Computed values

formula & symmetry & case & theory & volume [Å³ per atom] & experimental value \\
\hline
rock-salt ScAs & - & - & DFT (PBE) & 20.7 & volume 20.39 Å³/atom (diffraction) \\
tetragonal PbTiO3 & #99 & - & PBE+U & 12.9 & volume 12.68 Å³/atom (298 K, diffraction) \\
TaSiC2 & #187 & - & r2SCAN meta-GGA & 11.8 & - \\
zinc-blende CdTe & - & under uniaxial strain of +1.5% in the [001] direction & DFT (PBE) & 36.4 & unstrained CdTe (F-43m): volume 34.01 Å³/atom (diffraction) \\
NaNCO & R3m & at 5 GPa & SCAN & 12.0 & NaNCO (R3m) at ambient pressure: volume 13.93 Å³/atom (diffraction) \\
ScInN2 & #123 & (1,1) superlattice & r2SCAN meta-GGA & 12.1 & - \\
TaAl5 & P6322 & - & EAM (force field) & 16.8 & - \\
MgZnSSe & Pmm2 & +2.4% biaxial strain in the (010) plane & DFT (PBEsol) & 23.0 & - \\
delafossite AgInO2 & R-3m & +3% biaxial strain in the (0001) plane & DFT (PBEsol) & 15.2 & unstrained AgInO2 (R-3m): volume 14.63 Å³/atom (diffraction) \\
α-Ti & P63/mmc & -1.6% biaxial strain in the (0001) plane & r2SCAN meta-GGA & 17.0 & unstrained Ti (P63/mmc): volume 17.66 Å³/atom (diffraction) \\
hexagonal TiB2 & - & ε_biax = -3% in the (0001) plane & DFT (PBEsol) & 8.0 & unstrained TiB2 (P6/mmm): volume 8.59 Å³/atom (diffraction) \\
β-Sn & I41/amd & at 2 GPa & PET-MAD-S 1.6 (machine-learned potential) & 26.5 & Sn (I41/amd) at ambient pressure: volume 27.06 Å³/atom (298 K, diffraction) \\